First-principles data

| Crystal | Symmetry | System | Functional | Remark | Result | expt. |
|---|---|---|---|---|---|---|
| AsSb3Zr5 | P6_3/mcm | P_Sb center, 1/12 substitution | r2SCAN+SOC | - | density of states within about 0.4 eV of the Fermi energy 0.521 states/eV per atom | - |
| manganese nickel gold nitride (Mn4NiAuN2) | P-6m2 | (11-20) facet, 5.6 Å slab | GGA-PBEsol | - | work function φ 4.38 eV | - |
| lanthanum palladium phosphide (La2Pd6P) | R-3m | (0001) facet, 5.7 Å slab | GGA-PBEsol | - | density of states within about 0.2 eV of the Fermi energy 0.452 states/eV per atom | - |
| Mg3ZnO4 | P-43m | Cu substituting for Zn, 1 in 4 | r²SCAN | - | lattice constant a 4.555 Å; average distance from the impurity site to the 4 nearest atoms 1.995 Å; volumetric strain based on volume per atom -0.056 % | - |
| TaIrAl intermetallic | P-62m | (10-10) facet, 12.8 Å slab | GGA-PBEsol | - | density of states within about 0.2 eV of the Fermi energy 0.669 states/eV per atom | - |
| PdAu3Cu3Sn5 | Cm | - | GGA-PBEsol | - | density of states within about 0.4 eV of the Fermi energy 0.376 states/eV per atom | - |
| (100)-oriented BeSSe2Zn2 surface | Imm2 | 5.7 Å slab | HSE | - | specific surface energy 0.42 J/m² | - |
| SnGeO3 | R-3 | - | GGA-PBEsol | doubtful: it includes the strain energy of another functional's geometry | E_mix (ref. Sn2O3 and Ge2O3, both R-3) 86.68 meV atom⁻¹ | - |
| CaSn4O9 | C2 | - | r²SCAN | - | cell volume per atom 15.0 Å^3/atom | - |
| black elemental phosphorus | - | Bi_P center, 1/24 substitution | HSEsol | - | calculated max. energy gap near E_F 0.414 eV; calculated E_LUMO − E_HOMO 0.414 eV | undoped P (orthorhombic layered black phosphorus, Cmce): band gap = 0.3 eV (electrical measurements) |
| calcium iron carbide (CaFeC) | - | (100) slab, ≈12-Å-thick layer with the outermost Ca substituted by Cd, indices in the ordered crystal's lattice basis | GGA-PBEsol | - | work function φ 4.36 eV | - |
| Cu3PSe4 (copper selenophosphate) | Pmn2_1 | Mo_P center, 1/4 substitution | GGA-PBEsol | - | total spin moment m_s of the cell 0.926 Bohr magnetons; maximum local spin moment 0.568 Bohr magnetons | - |
| cadmium zinc oxide (CdZn5O6) | Cm | - | LDA | - | electron band mass 0.08 m₀ | - |
| CaZnSn intermetallic | Pnma | (001) facet, 11.9 Å slab | HSE | doubtful: it includes the strain energy of another functional's geometry | specific surface energy 0.84 J/m² | - |
| Mg6Pt5Au intermetallic | P2/m | Au_Mg× center (next to 2 Au, 4 Mg and 6 Pt), 24-atom simulation cell, with respect to the elemental phases | GGA-PBEsol | - | formation energy E_f 1.13 eV | - |
| potassium sodium mercury arsenide (K2Na2HgAs2) | R-3m | (11-20) facet, 8.0 Å slab | GGA-PBEsol | - | electron affinity 2.71 eV | - |